Simulation summary

SrCu₂GeSe₄ (I222, no. 23)
functional: r2SCAN+rVV10
theoretical density: 5.34 g/cc
decomposition energy (negative if stable): 61 meV per atom
cohesion energy: 3.89 eV atom⁻¹
measured: SrCu2GeSe4 (orthorhombic, Ama2): density = 5.279 g/cm³ (single crystal, from X-ray cell)

GaGe2As (I-42d)
functional: r2SCAN+rVV10
theoretical density: 5.25 g/cc
decomposition energy (negative if stable): 174 meV per atom
cohesion energy: 3.60 eV atom⁻¹

Zn₃BeS₄ (R3m, no. 160)
functional: HSE06
computed VBM–CBM gap: 3.83 eV

SrSc₁₈Hf₅N₂₄ (I4/mmm, no. 139)
functional: r²SCAN
theoretical density: 6.32 g/cc
decomposition energy (negative if stable): 42 meV per atom
cohesion energy: 6.71 eV atom⁻¹
DOS(E_F): 0.11 per eV per atom

K₆Li₁₆Au₇ (Fm-3m, no. 225)
functional: r²SCAN
V/N: 22.1 Å³ per atom

Ta₁₈N₂₉ (Cm, no. 8), no spin
functional: r²SCAN
V/N: 13.0 Å³ per atom

Ta₉Sn₂C₆ (Cm, no. 8), no spin
functional: r²SCAN
theoretical density: 13.11 g/cc
cohesion energy: 7.77 eV atom⁻¹
DOS(E_F): 0.38 per eV per atom

Mn2CoGe (P4/nmm)
functional: r²SCAN
theoretical density: 7.87 g/cc
decomposition energy (negative if stable): 30 meV per atom
cohesion energy: 3.96 eV atom⁻¹
DOS(E_F): 0.45 per eV per atom

MgPtCdGa(01-12) (P-3m1, no. 164)
functional: r²SCAN
work function φ: 3.95 eV

IrPt₈Zn₂Al (P4/mmm, no. 123)
functional: r²SCAN
elastic shear modulus: 90 GPa
tensile modulus: 240 GPa

Lu₆Rh₈O₂₁ (C2/c, no. 15)
functional: r²SCAN
V/N: 11.7 Å³ per atom

Ta₃VO (Cm, no. 8)
functional: r²SCAN
elastic shear modulus: 101 GPa
tensile modulus: 263 GPa

ordered Mg₀.₂₅Zn₀.₇₅O (P6₃mc, no. 186)
functional: r²SCAN
theoretical density: 5.00 g/cc
decomposition energy (negative if stable): 24 meV per atom
cohesion energy: 4.13 eV atom⁻¹

Ta₄W₅Re₃C₈N₄ (Imm2, no. 44)
functional: r²SCAN
net spin moment: 0.00 μB per atom

Li₂C₅O₅·2H₂O (C2/c, no. 15)
functional: HSE06
computed VBM–CBM gap: 2.43 eV

Lu₇HfW₁₁SbO₄₈(010) (P1, no. 1)
functional: r²SCAN
surface energy per unit area: 0.51 J/m2

AcTh3Ru4 (Pm)
functional: r²SCAN
net spin moment: 0.00 μB per atom

SrZn3Te4 (I-42m), (102) surface
functional: r²SCAN
VBM depth below vacuum: 5.76 eV

cubic barium zirconate
functional: HSE06
V/N: 14.7 Å³ per atom
measured: volume = 14.73 Å³/atom (diffraction)

KPt₃Ga₄ (P4/mmm, no. 123), face: (0 0 1)
functional: r2SCAN+rVV10
average surface energy of the equilibrium crystal shape: 0.94 J/m2
Wulff area fraction of the main facet family: 28 %
Wulff shape flatness: 1.27
elongation ratio of the Wulff shape: 1
equilibrium morphology sphericity: 0.95
formation energy at a particle size of 5 nm: -0.382 eV atom⁻¹

Nb3V7O20 (P1), (110) surface
functional: r²SCAN
surface energy per unit area: 0.83 J/m2

calcium-intercalated graphite (CaC₆)
functional: r2SCAN+rVV10
elastic shear modulus: 114 GPa
tensile modulus: 281 GPa

La₃RhC₄(100) (C2/m, no. 12)
functional: r2SCAN+rVV10
surface energy per unit area: 1.27 J/m2

Rb₃NbTeS₃ (F-43m, no. 216)
functional: DD-RSH-CAM with spin-orbit coupling
offset of the lowest direct gap above the band gap calculated with DD-RSH-CAM: 0.00 eV